Calculated properties

Calculations on Ti2Si3C5 (space group P3m1) (on the lattice of W2Si3C5) with PBEsol yield a computed band gap of 0.4 eV.
With HISS, we obtain for the Ta-W-Mo compound TaW₂Mo (space group Immm) (at a pressure of 16 GPa) a computed band gap of 0.0 eV.
With HISS, we obtain for N (space group C2/c) (at a pressure of 4 GPa) a computed band gap of 10.0 eV. Experiment gives N2 (Pa-3) an optical gap of 8.5 eV (film, 6 K, VUV absorption).
With GAM, we obtain for MgZrNi2 (space group P4/mmm) a computed band gap of 0.0 eV.
Calculations on Ca₂BiNbO₆ (calcium bismuth niobium oxide) (space group R3̄) with MN12-SX yield a computed band gap of 3.2 eV.
Calculations on SrSnO₃ (strontium tin oxide) (space group Imma) (sheared by +4.5% between the [001] and [100] axes) with LC-ωPBE yield a computed band gap of 9.0 eV. Measurements on unstrained SrSnO3 (Pnma) find an optical gap of 4.1 eV (roughly, an indirect gap, at an unstated temperature).
Calculations on PbF₄ (lead fluoride) (space group I4/mmm) (ε_biax = +1.5% in the (001) plane) with HSE06@PBE yield a computed band gap of 3.7 eV.
Calculations on Li2NbAsO6 (space group R-3) with r²SCAN yield a computed band gap of 3.1 eV.